DFT results

Crystal; Space group; System; Functional; Remark; Result; experimental value
LiAlS2; R3m; (11-20) surface, 11.3 Å film; HSE06; -; calculated minimum direct band gap 3.488 eV; -
NbSnSe4; P-3m1, no. 164; neutral vacancy on the Se sublattice (next to 3 Sn), supercell size: 24 atoms; LDA; -; density of states N(E) averaged over approximately EF ± 0.4 eV 0.418 states/eV per atom; -
MgSc; R-3m, no. 166; neutral vacancy on the Mg sublattice, Sc-rich case, periodic cell with 32 atoms; PBE; doubtful: it includes the strain energy of another functional's geometry; formation energy 1.67 eV; -
lithium tantalate (LiTaO3); P4/mbm, no. 127; -; LDA; -; highest Gamma-point phonon wavenumber of the calculated cell 913.0 cm⁻¹; -
Ba2SrPt3Sb3; R32; (10-10) surface, 6.8 Å film; r²SCAN; doubtful: it includes the strain energy of another functional's geometry; γ_surf 0.73 J/m²; -
fcc cobalt (110) surface; -; 7.4 Å thin film; PBEsol; -; "density of states N(E) averaged over approximately EF ± 0.2 eV 1.071 states/eV per atom; degree of spin polarisation around EF -70.58 %; maximum local spin moment 1.879 Bohr magnetons"; -
TiNbSi4; Pmma, no. 51; Ga at the Si position (site 1 of 4), 6.25% Ga substitution; PBEsol; doubtful: the average over energy may be far from the value at the Fermi level itself, and can even change the other way; density of states N(E) averaged over approximately EF ± 0.4 eV 0.335 states/eV per atom; -
Pt2Si3; P6_3/mmc, no. 194; -; PBE; -; "cell parameter a 3.938 angstrom; unit-cell edge length c 12.09 angstrom; ρ_calc 9.700 g/cc; mean NN distance 2.478 angstrom; shortest interatomic contact 2.434 angstrom"; Pt2Si3 (P63/mmc): a = 3.841, c = 11.924 Å (film, X-ray diffraction)
SnGe3SSe3; R3m; sheet, 1 layer; r2SCAN+rVV10; doubtful; electron work function 5.31 eV; -
Hf3TiCN3; P4mm; -; PBE; -; mean atomic volume 11.5 Å³ per atom; -
TiMoAg2Al4; P4/mmm, no. 123; Ta at the Mo position, sublattice concentration 1/4; PBE; doubtful: it includes the strain energy of another functional's geometry; ΔE_sub 0.34 eV; -
Sn2GeSSe5; -; Bi substituting for Sn (next to 2 S and 4 Se) in a sheet, 1 in 6; r2SCAN+rVV10; doubtful: it includes the strain energy of another functional's geometry; ΔE_sub 1.19 eV; -
In4Ga4P2Sb3As3; C2, no. 5; -; PBE; -; formation energy referenced to the Pmm2 phases of In2Ga2PAs3 and In2Ga2PSb3 10.49 meV per atom; -
Ti2TaNbSi8; Cm, no. 8; neutral vacancy on the Si sublattice (site 4 of 6), 24-atom supercell, referenced to the pure elements; vdW-DF2; doubtful: it includes the strain energy of another functional's geometry; formation energy -0.96 eV; -
Ga3PAsSb; Cm, no. 8; -; r2SCAN+D3(BJ); doubtful: it includes the strain energy of another functional's geometry; formation energy -0.34 eV per atom; -
HfSn2Se6; C2/m, no. 12; ultrathin sheet, 2 monolayers; r2SCAN+rVV10; -; electron affinity (EA) 5.61 eV; -